Measurements on unstrained In2Si2O7 (C2/m) find a volume of 11.89 Å³/atom (300 K, diffraction). pyrochlore-type indium disilicate (biaxially strained by +2% in the (001) plane) was studied in DFT-PBEsol, where its volume equals 9.9 Å³/atom.
Ru<sub>7</sub>Si<sub>2</sub>O<sub>12</sub> (C2/c, #15) (same cell size and shape as Fe<sub>7</sub>Si<sub>2</sub>O<sub>12</sub>) was studied in HISS, where its largest spin moment on one atom equals 1.871 μB.
In5PSb4 (Cmmm) was studied in MS-PBEl, where its density of states within about 0.2 eV of the Fermi level equals 0.489 states/eV per atom.
Within PBEsol+D3, C6H6Se6 (P21/c) is found to have a hole mass (harmonic mean over directions) of 1.514 m_e.
In4GaYN6 (P3) was studied in LAK, where its mean electron mass equals 0.16 m_e.
Ta2Co3NiSi4 (C222) was studied in DFT-r2SCAN, where its density of states within about 0.2 eV of the Fermi level equals 0.447 states/eV per atom, its spin polarisation near the Fermi level equals 8.27 %, its shear modulus (Hill average) equals 111.0 GPa, its Young's modulus (Hill average) equals 286.3 GPa, its largest spin moment on one atom equals 0.333 μB and its Poisson's ratio (Hill average) equals 0.290.
Within DFT-PBEsol, YRuIn<sub>5</sub> (P4/mmm, #123) is found to have a theoretical band gap of 0.00 eV.
ordered CuIn<sub>0.5</sub>Ga<sub>0.5</sub>S<sub>2</sub> (I-42m, #121) (P = 6 GPa) was studied in DFT (LDA), where its theoretical smallest direct gap equals 0.403 eV.
Within DFT-r2SCAN, Ga2ZrO5 (Cmcm) is found to have a density of 5.313 g/cm³, a mean distance to the nearest neighbour of 1.938 Å, a lattice constant a of 3.701 Å, a lattice constant b of 9.949 Å, a lattice constant c of 10.55 Å and a mean distance from the Zr site to its 6 nearest neighbours of 2.108 Å.
C<sub>14</sub>H<sub>14</sub>N<sub>4</sub>O<sub>4</sub> (P-1, #2) (P = 4 GPa) was studied in r2SCAN+D3(BJ), where its lattice constant a equals 4.475 Å, its lattice constant b equals 8.057 Å, its lattice constant c equals 8.351 Å, its density equals 1.795 g/cm³, its mean distance to the nearest neighbour equals 1.136 Å and its shortest distance from O to its first shell of neighbours equals 1.064 Å.
When C5H4N2O2 (P21/m) at ambient pressure is measured, the volume is 10.17 Å³/atom (293 K, diffraction). Within rVV10, C<sub>5</sub>H<sub>4</sub>N<sub>2</sub>O<sub>2</sub> (P2<sub>1</sub>/m, #11) (P = 2 GPa) is found to have a volume of 8.8 Å³/atom.
Within DFT-PBEsol, Sc2Pt9Ga (P4/mmm) is found to have a lowest optical phonon at the zone centre (negative if imaginary) of 60.85 cm⁻¹.
Within r2SCAN+D3(BJ), La<sub>2</sub>GeBr<sub>2</sub> (P-3m1, #164) is found to have a bulk modulus of 27 GPa.
Within DFT-PBEsol, GdNiMg<sub>4</sub>Ge<sub>2</sub> (R-3m, #166) is found to have a density of states within about 0.2 eV of the Fermi level of 0.397 states/eV per atom, a spin polarisation near the Fermi level of 2.60 % and a largest spin moment on one atom of 6.783 μB.
C<sub>14</sub>H<sub>16</sub>Cl<sub>2</sub>N<sub>2</sub>O<sub>6</sub> (P-1, #2) (P = 8 GPa) was studied in DFT (LDA), where its mean electron mass equals 3.67 m_e.
Within DFT-r2SCAN, ordered Mg<sub>1.5</sub>Zn<sub>0.5</sub>SnO<sub>3</sub> (P4mm, #99) (P = 6 GPa) is found to have a theoretical band gap of 1.88 eV.
Within revTPSS, Na<sub>4</sub>WO<sub>5</sub> (I4, #79) is found to have a theoretical band gap of 3.78 eV.
Co<sub>4</sub>Fe<sub>3</sub>Ni (P-4m2, #115) (P = 12 GPa) was studied in DFT-r2SCAN, where its density of states within about 0.2 eV of the Fermi level equals 0.540 states/eV per atom, its spin polarisation near the Fermi level equals -46.96 %, its largest spin moment on one atom equals 2.925 μB and its orbital moment of the most magnetic element equals 0.050 μB.
Within HISS, V<sub>2</sub>IrRh (Cmmm, #65) is found to have a density of states within about 0.2 eV of the Fermi level of 0.156 states/eV per atom.
Within MACE-MPA-0 (machine-learned potential), AuIn (P2<sub>1</sub>/m, #11) is found to have a volume of 21.9 Å³/atom.
Within PET-OMat-S (machine-learned potential), Ti<sub>4</sub>MoAl<sub>3</sub> (P4/mmm, #123) (remark: without LO-TO splitting) is found to have a top optical phonon of 312 cm-1.
NbIr<sub>2</sub>Co (Amm2, #38) was studied in PET-OMat-S (machine-learned potential) (remark: without LO-TO splitting), where its top optical phonon equals 224 cm-1.
Measurements on Mo (Im-3m) find a volume of 15.59 Å³/atom (diffraction). ω-molybdenum was studied in DFT-HSE06, where its volume equals 15.8 Å³/atom.
Within HISS, Ni7PtSn8 (P-3m1) (-1.5% uniaxial strain along [1-100]) is found to have a volume of 17.0 Å³/atom.